Within DFT-LDA, Al5PSbAs3 (P1) is found to have a calculated widest gap near the Fermi level of 0.793 eV and a calculated gap between filled and empty levels of 0.793 eV.
WTiNb2O8 (Pm) was studied in PET-OMat-S (machine-learned potential), where its volume equals 11.9 Å³ per atom.
Within Stillinger-Weber (force field), monoclinic Cd5HgSe3Te3 (Cm, #8) (remark: without LO-TO splitting) is found to have a top optical phonon of 234 cm⁻¹.
Within DFT-LDA, the (010) face of monoclinic Ga2Al3P2As3 (Cm, #8) (4.0 Å film) is found to have an electron affinity of 3.79 eV.
Within Stillinger-Weber (force field), zinc-blende CdS (F-43m) is found to have a volume of 24.8 Å³ per atom. Measurements on CdS (F-43m) find a volume of 24.81 Å³/atom (diffraction).
Within SevenNet-0 (machine-learned potential), tetragonal Ce2BiO2 (I4/mmm, #139) is found to have a volume of 21.3 Å³ per atom. Experimentally, it has a volume of 22.35 Å³/atom (diffraction).
Within PET-OMat-S (machine-learned potential), trigonal Sr4AlGa3Si4H4 (P3m1, #156) is found to have a volume of 19.0 Å³ per atom.
A (001) film of CsCl (about 14 Å thick, with Ag for the outermost Cs) was studied in hybrid DFT (HSE06), where its calculated band gap equals 3.56 eV.